First-principles data

BiSbSe₂Te (R3m) was studied in HSE03, where its computed minimum vertical band gap equals 0.590 eV. In experiments on BiSbSe2Te (tetradymite solid solution, R-3m), the band gap is 0.3 eV (77 K, scanning tunneling spectroscopy).

Within HSE06 hybrid DFT, the (11-20) facet of CaZn₂P₂ (P-3m1) (d_slab = 4.0 Å) is found to have a computed minimum vertical band gap of 2.377 eV.

Within HSE06@PBE, the (110) facet of ZrGeTe₄ (Cmc2₁) (d_slab = 11.5 Å) is found to have a computed minimum vertical band gap of 1.041 eV.

A neutral missing Cu atom in Mg₃CuO₄ (Pm-3m) (32-atom simulation cell) was studied in SCAN, where its average DOS within approximately ±0.4 eV of the Fermi level equals 0.155 states/eV per atom.